Calculated properties

At the DFT-PBEsol level, tetragonal HgBe₄S₅ in I4̄m2, no. 119 shows a B0 of 89 GPa.
At the BEEF-vdW level, cubic Zr₃MnO in Pm3̄m, no. 221 (-3% uniaxial strain parallel to [110]) shows a lowest q = 0 optical phonon frequency ν_opt (minus sign if imaginary) of 122.2 cm^-1.
At the r²SCAN+D3(BJ) level, tetragonal chlorine in I4/m, no. 87 shows a cell volume per atom of 30.4 A^3/atom. When Cl (Cmce) is measured, the volume is 27.89 Å³/atom (55 K, diffraction).
According to WC, monoclinic Ag₂Al in Cm, no. 8 has a mean density of states in a window of roughly ±0.2 eV centred on EF of 0.284 states/eV per atom.
According to PET-MAD-S 1.6+D3(BJ) (machine-learned potential), PSCl in P3m1 has a cell volume per atom of 20.4 A^3/atom.
According to DFT-HSE06, triclinic ordered MgSn₀.₇₅Ge₀.₂₅N₂ in P1, no. 1 has a theoretical band gap Eg of 2.64 eV.
According to DFT-r2SCAN, tetragonal LaNi₂Si₂ in I4/mmm, no. 139 has a mean density of states in a window of roughly ±0.4 eV centred on EF of 0.763 states/eV per atom and a maximum zone-centre vibrational frequency of the computational cell of 336.2 cm^-1.
According to WC, tetragonal FeCoSi₄ in I422, no. 97 (remark: doubtful: it includes the strain energy of another functional's geometry) has a formation energy from the elements of -0.39 eV/atom.
At the HLE16 level, trigonal HfRuI₆ in P3̄1m, no. 162 ((0001) in-plane biaxial strain of -1.5%) shows a theoretical band gap Eg of 1.27 eV.
According to PET-OMAD-S (machine-learned potential), orthorhombic ordered Hg₀.₈Zn₀.₂Se₀.₄Te₀.₆ in Imm2, no. 44 (+4.5% shear deformation between [001] and [010]) has an E_strain of 4.067 meV atom⁻¹ and a shear component of the stress tensor of 0.940 GPa.
According to MACE-MPA-0 (machine-learned potential), ZrPbO4 in I41md has a second-order elastic constant C44 of 59.27 GPa, a ν (Hill average) of 0.319, an isotropic aggregate VP of 5.647 km/s, a polycrystalline transverse sound velocity of 2.909 km/s and a θD from the mean sound velocity of 401.6 K.
At the DFT-PBEsol level, hexagonal Ti₃Ni₂Zn₃ in P6̄2m, no. 189 shows a mean density of states in a window of roughly ±0.2 eV centred on EF of 0.832 states/eV per atom, a shear modulus (VRH average) of 56.61 GPa, an E_Hill of 149.5 GPa, a second-order elastic constant C11 of 219.1 GPa, a second-order elastic constant C12 of 102.0 GPa and a second-order elastic constant C13 of 107.0 GPa.
According to r²SCAN+D3(BJ), SrZn2 in P4/nmm has a mean density of states in a window of roughly ±0.2 eV centred on EF of 0.649 states/eV per atom.
At the DFT-PBEsol level, MgCd2ZnSSe3 in Pm shows a theoretical band gap Eg of 0.85 eV.
According to SevenNet-0 (machine-learned potential), trigonal scandium oxysulfide in P3̄m1, no. 164 has a lowest q = 0 optical phonon frequency ν_opt (minus sign if imaginary) of 171.0 cm^-1.
At the rVV10 level, rhombohedral HfSeH₂ in R3̄m, no. 166 (-3% biaxial (0001) strain at constant perpendicular cell length) shows an E_strain of 18.98 meV atom⁻¹ and a mean biaxial stress (tension positive) of -8.283 GPa.